| Crystal | Space group | System | Functional | Remark | Result | measured |
|---|---|---|---|---|---|---|
| rubidium calcium magnesium antimonide (Rb2CaMgSb2) | P21/m | - | HSE | - | energy relative to the P-4m2 order 6.102 meV/atom | - |
| BGa2InSb4 | R3m | under 2 GPa | r²SCAN | - | lattice constant a 4.206 Å; lattice constant c 41.90 Å; density 5.838 g/cm³; mean distance to the nearest neighbour 2.519 Å; shortest distance from In to its first shell of neighbours 2.711 Å; longest distance from In to its first shell of neighbours 2.775 Å | - |
| Sr-Au-Sn compound SrAu3Sn | P4/nmm | - | GGA-PBEsol | - | elastic constant C33 132.4 GPa; elastic constant C44 23.10 GPa; Poisson's ratio (Hill average) 0.378; longitudinal speed of sound in a polycrystal 2.989 km/s; transverse speed of sound in a polycrystal 1.323 km/s; elastic Debye temperature 155.1 K | - |
| Fe-Co-Ni compound Fe14CoNi | I4/mmm | +2% equibiaxial strain in (001) | GGA-PBEsol | - | strain normal to the (001) plane -1.973 % | - |
| ordered MnClBr0.5I0.5 | R3m | uniaxial [0001] strain of -0.5% | rev-vdW-DF2 | - | volume 26 Å³/atom | - |
| SeO2 (selenium(IV) oxide) | Pmc21 | -1.5% equibiaxial strain in (100) | PBE0 | - | theoretical band gap 5.9 eV | - |
| indium gallium aluminum nitride (InGa3Al2N6) | C222 | -3% biaxial strain parallel to (001), zero out-of-plane strain | LDA | - | theoretical smallest direct gap 2.199 eV | - |
| calcium tin sulfide (CaSn2S3) | P-3m1 | - | LDA | - | lowest optical phonon at the zone centre (negative if imaginary) 60.75 cm⁻¹ | - |
| K2NaLaF6 | I4/m | -1.5% biaxial strain in the (001) plane | M05 | - | theoretical band gap 9.2 eV | - |
| Ba-Pt-Ni-Al compound BaPtNiAl5 | Imm2 | - | PET-OMat-S (machine-learned potential) | - | volume 20 Å³/atom | - |
| manganese indium tantalum oxide (Mn2InTaO6) | R3 | - | HSE | - | volume 12 Å³/atom | - |
| barium osmium fluoride (BaOsF6) | R-3 | - | r2SCAN-L | - | largest spin moment on one atom 1.568 μB | - |
| hafnium platinum silicide (Hf2PtSi2) | Immm | - | GGA-PBEsol | - | elastic Debye temperature 378.4 K | - |
| lanthanum manganese phosphide (LaMnP2) | R-3m | keeping the LaTiP2 lattice | HSE | - | magnetic moment 0.9 μB/atom | - |
| Ag | Fm-3m | +1.5% biaxial strain in the (110) plane, other dimensions held | EAM (force field) | - | energy relative to the unstrained cell 5.459 meV/atom; mean in-plane stress, positive in tension 3.274 GPa | - |
| F3GaH3N | Aem2 | - | WC | - | theoretical smallest direct gap 5.604 eV | - |
| HfMgTi2As2 | I4mm | - | GGA-PBEsol | - | shear modulus (Hill average) 43.21 GPa; Young's modulus (Hill average) 115.2 GPa; elastic constant C11 130.6 GPa; elastic constant C12 96.11 GPa; elastic constant C13 99.36 GPa; elastic constant C33 211.8 GPa | - |
| Ba3Ge2Si2 | Immm | - | r²SCAN | - | lattice constant a 4.192 Å; lattice constant b 5.092 Å; lattice constant c 19.25 Å; density 4.958 g/cm³; mean distance to the nearest neighbour 2.884 Å; shortest distance from Ge to its first shell of neighbours 2.495 Å | - |
| C6H12O6Re2S2 | P-1 | under 8 GPa | r2SCAN+rVV10 | - | theoretical band gap 1.4 eV | - |
| lanthanum rhodium nickel arsenide (La2Rh4NiAs3) | P-4m2 | - | GGA-PBEsol | - | formation energy -0.9 eV/atom | - |
| Fe-Rh-Zn-Sn compound FeRh4ZnSn2 | P4/mmm | - | rVV10 | not the ground state | orbital moment of the most magnetic element 0.102 μB; Poisson's ratio (Hill average) 0.346; longitudinal speed of sound in a polycrystal 4.885 km/s; transverse speed of sound in a polycrystal 2.369 km/s; elastic Debye temperature 316.6 K | - |
| C7H10NO5P | P-1 | - | r2SCAN+D3(BJ) | - | lattice constant a 4.801 Å; lattice constant b 9.394 Å; lattice constant c 9.914 Å; density 1.707 g/cm³; mean distance to the nearest neighbour 1.162 Å; shortest distance from N to its first shell of neighbours 1.040 Å | a = 4.876, b = 9.46, c = 10.08 Å (single crystal, 100 K, single-crystal X-ray diffraction, on the paper's own axes) |
| Mn2B2Al MAB phase | Cmmm | - | r²SCAN | - | density of states within about 0.2 eV of the Fermi level 0.319 states/eV per atom; spin polarisation near the Fermi level 52.95 %; largest spin moment on one atom 0.513 μB | ordered moment = 0.71 μB (for Mn, 1.6 K, neutron powder diffraction) |
| La2Ag2AlInGa4 | Pmm2 | - | GGA-PBEsol | - | bulk modulus 80 GPa | - |